Simulation summary

Calculations on AuSn$_{8}$Sb in C222, no. 21 (-0.75% biaxial strain in the (001) plane) with DFT-PBEsol yield a cell volume per atom of 27 Å3/atom.
Calculations on PbGe$_{3}$Te$_{4}$ in Pm, no. 6 with r2SCAN+rVV10 yield a cell volume per atom of 29 Å3/atom.
With SevenNet-l3i5 (machine-learned potential), we obtain for ThTc$_{2}$Si$_{2}$ in I4/mmm, no. 139 (+1.6% biaxial strain in the (001) plane) a cell volume per atom of 18 Å3/atom.
Calculations on CuPt-ordered GaAs$_{0.5}$Sb$_{0.5}$ in R3m, no. 160 (-0.5% uniaxial strain along [0001]) with DFT-PBE yield a cell volume per atom of 27 Å3/atom.
With DFT-PBE, we obtain for ordered Ga$_{0.8}$Al$_{0.2}$N in I$\bar{4}$m2, no. 119 (-0.75% biaxial strain in the (100) plane) a cell volume per atom of 11 Å3/atom.
With PET-OMat-S (machine-learned potential), we obtain for Ta$_{5}$NbN$_{6}$ in Cm, no. 8 a cell volume per atom of 12 Å3/atom.
With rev-vdW-DF2, we obtain for 2H-WSSe in P6$_{3}$mc, no. 186 a cell volume per atom of 19 Å3/atom.
Calculations on LiSbTe$_{2}$ in P$\bar{3}$m1, no. 164 (-1% uniaxial strain along [0001]) with vdW-DF-cx yield a cell volume per atom of 28 Å3/atom.
In the lab, ZnS (F-43m) at ambient pressure shows a volume of 19.09 Å³/atom (diffraction). With Stillinger-Weber (force field), we obtain for zinc-blende ZnS in F-43m (at 6 GPa) a cell volume per atom of 19 Å3/atom.
Calculations on Hf$_{2}$Ti$_{2}$VN$_{5}$ in I4/mmm, no. 139 with DFT-PBEsol yield a cell volume per atom of 10 Å3/atom.
With PET-MAD-S 1.6 (machine-learned potential), we obtain for Ga$_{6}$N$_{5}$P in P3m1, no. 156 a cell volume per atom of 13 Å3/atom.
With DFT-r2SCAN, we obtain for CaCo$_{2}$O$_{4}$ in Fd$\bar{3}$m, no. 227 a cell volume per atom of 11 Å3/atom.
With DFT-PBEsol, we obtain for Cd$_{2}$MgS$_{3}$ in P3m1, no. 156 (+3.6% biaxial strain in the (0001) plane) a cell volume per atom of 25 Å3/atom.
Calculations on HfSnSi$_{2}$O$_{8}$ in P2, no. 3 with SevenNet-l3i5 (machine-learned potential) yield a cell volume per atom of 11 Å3/atom.
Experimentally, unstrained Ge (Fd-3m) has a volume of 22.63 Å³/atom (diffraction). Calculations on 4H-germanium in P6$_{3}$/mmc, no. 194 (+1.5% biaxial strain in the (10-10) plane) with MACE-MPA-0 (machine-learned potential) yield a cell volume per atom of 24 Å3/atom.
With DFT-PBE, we obtain for ScIn3O6 in Cm a cell volume per atom of 13 Å3/atom.
With DFT-PBEsol, we obtain for Ni2PdIn3 in Cmmm (+2% biaxial strain in the (001) plane) a cell volume per atom of 18 Å3/atom.
Calculations on Ca$_{2}$FeVO$_{6}$ in C2/m, no. 12 with PBE+U yield a cell volume per atom of 11 Å3/atom.
Calculations on AgIn in R$\bar{3}$m, no. 166 with PET-MAD-S 1.6 (machine-learned potential) yield a cell volume per atom of 21 Å3/atom.
Calculations on TiBiFe2O6 in #146 with DFT-PBE yield a cell volume per atom of 12 Å3/atom.
Calculations on Si5C3 in Pm (+1% uniaxial strain along [100]) with DFT-r2SCAN yield a cell volume per atom of 13 Å3/atom.
Calculations on Ga$_{2}$AlN$_{2}$P in P3m1, no. 156 (-1.5% biaxial strain in the (0001) plane) with DFT-PBE yield a cell volume per atom of 14 Å3/atom.
With DFT-PBEsol, we obtain for Mg2GaAl3O8 in Cm (+2.4% uniaxial strain along [010]) a cell volume per atom of 10 Å3/atom.
With DFT (LDA), we obtain for tantalum monoarsenide in P$\bar{6}$m2, no. 187 (+3% biaxial strain in the (0001) plane) a cell volume per atom of 17 Å3/atom.